formula & space group & system & experiment & method & remark & result \\
\hline
β-F2Kr & - & P = 2 GPa & F2Kr (P42/mnm) at ambient pressure: a = 4.585, c = 5.827 Å (193 K); F2Kr (tetragonal) at ambient pressure: density 3.24 g/cm³ (298 K) & HSE06+D3 & - & length of lattice vector a 4.465 Å; c-axis length 5.585 Å; D_calc 3.633 g cm⁻³; nearest-neighbor distance averaged over all atoms 1.871 Å; shortest Kr–X distance (X in the first shell) 1.871 Å; maximum distance from Kr to its first-shell neighbors 1.871 Å \\
H4NiRb2 & I4/mmm, no. 139 & - & - & PET-OMat-S (machine-learned potential) & without LO-TO splitting & highest Γ-point phonon frequency 1774 1/cm \\